DFT results

r²SCAN+rVV10 run on AgBiS2 (Pnma) finished: total magnetic moment per atom = 0.0 μB/atom
PBEsol run on Y12Cu5In (Immm), (100) surface finished: surface formation energy = 1.2 J/m²
r²SCAN+U run on SrV2O5 (Pmmn), neutral V vacancy finished: M_tot(with vacancy) − M_tot(pristine) = 1 μB
HSEsol run on BaSeF (No. 64) finished: ΔEf = -2.8 eV atom⁻¹
r²SCAN+rVV10 run on In31AgTe16Se32 (No. 8) finished: ΔEf = -0.5 eV atom⁻¹
r2SCAN run on Ni3IrSi4 (Pm), (11-1) surface, no spin finished: surface formation energy = 1.8 J/m²
r²SCAN+rVV10 run on CrB-type GaSc finished: atomic volume = 20 Å³/atom; vs experimental value: volume = 19.98 Å³/atom (diffraction)
HSE06 run on ZnCd2O3 (No. 36), carriers: electrons finished: smallest principal electron effective mass (HSE06) = 0.19 m0, maximum eigenvalue of the electron effective mass tensor at the HSE06 level = 0.21 m0, assured electron density-of-states effective mass (HSE06) = 0.19 m0, HSE06 Fermi surface complexity factor for electrons = 0.9, assured HSE06 conduction-band complexity factor = 0.9, smallest vertical energy difference, up to 5 eV, between the electron band and the next band near the conduction band edge in HSE06 = 4.41 eV
r²SCAN+rVV10 run on rhombohedral Bi2Te3 (R-3m) finished: density ρ = 7.59 g/cm3, E_compound − E_competing phases = -64 meV per atom, crystal binding energy relative to isolated atoms = 2.79 eV atom⁻¹; vs experimental value: density = 7.642 g/cm³ (tellurobismuthite, natural mineral, Dahlonega), cohesive energy = 2.34 eV per atom (heats of formation)
DD-RSH-CAM with spin-orbit coupling run on Ag(C5H5N)(SCN) (No. 19) finished: calculated band-gap energy = 5.4 eV
r2SCAN run on Al8GaNi2Y3 (No. 71), spin-restricted finished: atomic volume = 18 Å³/atom
r2SCAN run on GaMnSi (No. 107) finished: total magnetic moment per atom = 0.0 μB/atom
HSE06 run on ZnCuKTe2 (No. 119) finished: total magnetic moment per atom = 0.0 μB/atom
LDA run on ordered LaTe0.25S0.75 (No. 166) finished: B0 = 86 GPa
HSE06 run on Ga4CdSb4Se (No. 8) finished: ΔEf = -0.3 eV atom⁻¹
PET-MAD run on CuHf4Ge4 (No. 12), (11-2)-oriented surface finished: machine learning force field (MLFF) energy of nondissociative H2O adsorption at MLFF-relaxed geometries = -1.12 eV